In the lab, unstrained CsCl (Fm-3m) shows a volume of 43.24 Å³/atom (diffraction). According to PET-OMAD-S (machine-learned potential), rocksalt CsCl (-1% biaxial strain in the (001) plane) has a volume of 40.2 Å³/atom.
At the PET-MAD-S 1.6 (machine-learned potential) level, trigonal PbHgSeTe (P3m1, No. 156) shows a volume of 37.4 Å³/atom.
At the AM05 level, MnPtSb (F-43m) shows an energy of formation of -0.28 eV/atom.
At the MS2 level, orthorhombic HfZrTi2O8 (Cmm2, No. 35) (remark: doubtful: the result may have an error that comes from the set-up or the analysis) shows a mean electron mass of 1.31 m_e.
At the r2SCAN level, SnGe3 (P-6m2) (+2% biaxial strain in the (0001) plane) shows a volume of 26.7 Å³/atom.
According to HSE06@PBE, tetragonal ordered W0.75Mo0.25O3 (I4mm, No. 107) (+1.6% uniaxial strain along [001], other dimensions held) has a theoretical smallest direct gap of 1.985 eV.
Measurements on AlN (P63mc) find a longitudinal speed of sound of 10400 m/s, or 10.4 km/s (single crystal, thickness extensional mode), a transverse speed of sound of 6333 m/s (wurtzite) and a Debye temperature of 1150 K (wurtzite). At the PBEsol level, AlN shows a longitudinal speed of sound in a polycrystal of 10.51 km/s, a transverse speed of sound in a polycrystal of 6.050 km/s and an elastic Debye temperature of 914.5 K.
According to PBEsol, cubic Ca2OsH6 (Fm-3m, No. 225) has a lattice constant a of 7.147 Å, a density of 5.029 g/cm³, a mean distance to the nearest neighbour of 1.896 Å, a shortest distance from Ca to its first shell of neighbours of 2.528 Å and a longest distance from Ca to its first shell of neighbours of 2.528 Å.
At the PBEsol level, IrPt2NiSi4 (Pm) shows a lattice constant a of 5.380 Å, a lattice constant b of 3.508 Å, a lattice constant c of 5.896 Å, a density of 11.24 g/cm³, a mean distance to the nearest neighbour of 2.367 Å and a β of the conventional cell of 90.45 °.
Experiment gives unstrained AuSn (P63/mmc) a volume of 22.35 Å³/atom (diffraction). According to r2SCAN, δ-AuSn (P63/mmc) (+2% biaxial strain in the (10-10) plane) has a volume of 23.3 Å³/atom.
According to HSE06@PBE, GeSiN2O (Cm) (-1.5% uniaxial strain along [100], other dimensions held) has a theoretical band gap of 5.00 eV.
At the MACE-MPA-0 (machine-learned potential) level, Mg2Mn3AlSe8 (R-3m) (-1% biaxial strain in the (11-20) plane) shows an energy relative to the unstrained cell of 1.354 meV/atom and a mean in-plane stress, positive in tension of -0.944 GPa.